Computed values

| Formula | Space group | System | Functional | Remark | Volume [Å³ per atom] | experiment |
|---|---|---|---|---|---|---|
| Lu2ZnNi2 | Immm | -1.5% uniaxial strain along [100] | PET-OMat-S (machine-learned potential) | - | 17.4 | - |
| 9R-BaRuO₃ | - | - | r2SCAN | - | 13.7 | volume 13.78 Å³/atom (diffraction) |
| CsCl-type VRu | - | P4/mmm symmetry prior to optimization | mBEEF | - | 13.2 | volume 13.50 Å³/atom (diffraction) |
| BaSrAgBi intermetallic | F4̄3m | under biaxial strain of -2% in the (111) plane | AM05 | - | 33.3 | - |
| MnCoPt6Ni | Fmm2 | - | PET-OMat-S (machine-learned potential) | - | 14.1 | - |
| TaNbMo12 | R-3 | +1.5% biaxial strain in the (0001) plane | r2SCAN | - | 16.2 | - |
| CsMoBr6 | R-3m | - | r2SCAN | - | 34.9 | - |
| lanthanum cesium selenide (LaCsSe₂) | R3̄m | - | r2SCAN | - | 36.5 | - |
| indium hafnium chloride (In₂HfCl₆) | P3̄m1 | - | SCAN+rVV10 | - | 26.8 | - |
| TaRuCo₂ intermetallic | P4/mmm | +1.2% [100] uniaxial strain | BEEF-vdW | - | 13.1 | - |
| Cu₂InBSe₄ | C2 | - | PBEsol | doubtful: it relaxed to a cell whose proportions differ from the given one's by over 8% | 20.2 | - |
| AuIn₂ intermetallic | Pnma | under biaxial strain of +1.6% in the (100) plane | r2SCAN | - | 22.7 | unstrained AuIn2 (Fm-3m): volume 22.91 Å³/atom (diffraction) |
| Cu2SnSiP4 | Aem2 | - | PBEsol | - | 19.1 | - |
| nickel lead germanide (Ni₅PbGe) | P4/mmm | - | HSE06 | - | 13.1 | - |
| indium aluminum phosphide (In₂Al₃P₅) | R3m | under biaxial strain of -2% in the (0001) plane | PBEsol | - | 21.7 | - |
| A15 Mo₃Si | Pm3̄n | under biaxial strain of -1.5% in the (001) plane | PET-OMAD-S (machine-learned potential) | - | 14.0 | unstrained Mo3Si (Pm-3n): volume 14.64 Å³/atom (diffraction) |
| tin oxide (SnO₂) | C2/m | - | r2SCAN | - | 12.8 | SnO2 (P42/mnm): volume 11.91 Å³/atom (diffraction) |
| Fe3Al | Fm-3m | -0.75% uniaxial strain along [110] | MS-B86bl | doubtful: the cells may differ in a second way, such as a distortion that only some of them made, so their differences needn't come from the stated change | 12.1 | - |
| V₂CSb | P6₃/mmc | under biaxial strain of +3% in the (0001) plane | HSE06 | - | 13.8 | - |
| CoNiAl6 | P-6m2 | - | PBEsol | - | 13.9 | - |
| SnSSe | P6₃mc | under biaxial strain of +3% in the (0001) plane | rev-vdW-DF2 | - | 25.6 | - |
| FeCo₅Al₄ intermetallic | P4/mmm | - | PET-OMat-S (machine-learned potential) | - | 11.6 | - |
| potassium palladium fluoride (KPdF₃) | Pm3̄m | - | rSCAN | - | 15.3 | - |
| Ni₃CuAl₆ intermetallic | P3m1 | - | r2SCAN | - | 13.7 | - |
| CdInAsTe | R3m | - | PBEsol | - | 31.1 | - |
| TiPt₇ intermetallic | I4/mmm | under biaxial strain of +0.5% in the (001) plane | EAM (force field) | - | 15.3 | - |
| BaSrLa₂N₂O₂ | R3m | R3m site ordering, fraction of unlike pairs = 30% | PBEsol | - | 18.8 | - |
| AsOFCl₂ | P2₁/c | - | rev-vdW-DF2 | - | 22.8 | - |
| NbMo₄Co intermetallic | F4̄3m | - | PBEsol | not the ground state | 15.9 | - |
| Hf2V2C3N | R-3m | - | PBEsol | - | 10.3 | - |
| SiI₃At | Pmn2₁ | - | HSE06+D3 | - | 48.9 | - |
| Ni4CuSn2Sb | I4/mmm | - | PBEsol | - | 16.1 | - |